Formula, Space group, Case, Functional, Remark, Result, experimental value
ordered In0.6Ga0.4P0.8As0.2, R3m, -, DFT (PBE), -, hole eff. mass (directional harmonic avg.) 0.085 m₀, -
CdF2, -, "nanosheet, +3.2% uniaxial strain along a shortest lattice vector, other dimensions held", DFT (PBE), doubtful, hole eff. mass (directional harmonic avg.) 2.182 m₀, -
ordered Li2HfSi0.5Ge0.5O5, P-4m2, -, DFT (PBE), doubtful, hole eff. mass (directional harmonic avg.) 2.117 m₀, -
LaYAl2O6, P-3m1, -, DFT-LDA, -, hole eff. mass (directional harmonic avg.) 1.696 m₀, -
cubic CsPbBr3, -, -, r2SCAN meta-GGA, -, hole eff. mass (directional harmonic avg.) 0.178 m₀, "CsPbBr3 (Pnma): hole mass = 0.24 m_e (single crystal, angle-resolved photoelectron spectroscopy)"
CdMnSeTe, R3m, -1% uniaxial strain along [0001], DFT (PBEsol), not the ground state, hole eff. mass (directional harmonic avg.) 0.127 m₀; largest local magnetic moment (spin contribution) 4.236 Bohr magnetons; strain energy 0.463 meV atom⁻¹; uniaxial stress σ (positive in tension) -0.446 GPa, -
Mn3SO6, R3, -, DFT (PBEsol), doubtful, hole eff. mass (directional harmonic avg.) 6.668 m₀, -
LaBiAl2O6, P4_2/mcm, -, DFT (PBEsol), -, hole eff. mass (directional harmonic avg.) 1.029 m₀, -
ordered W0.5Mo0.5S0.25Se1.75, Pm, +3% biaxial strain in the (001) plane, r²SCAN+D3(BJ), -, hole eff. mass (directional harmonic avg.) 0.725 m₀; strain energy 25.42 meV atom⁻¹; ⟨σ∥⟩ (tension positive) 6.538 GPa, -
MoSSe, P3m1, +0.75% biaxial strain in the (0001) plane, DFT-LDA, -, hole eff. mass (directional harmonic avg.) 0.749 m₀, -
YScInN3, C2/m, -, DFT (PBEsol), -, hole eff. mass (directional harmonic avg.) 0.489 m₀, -
RbAlO2, Fd-3m, -1.5% biaxial strain in the (110) plane, DFT (PBE), doubtful, hole eff. mass (directional harmonic avg.) 1.484 m₀; strain energy 4.837 meV atom⁻¹, -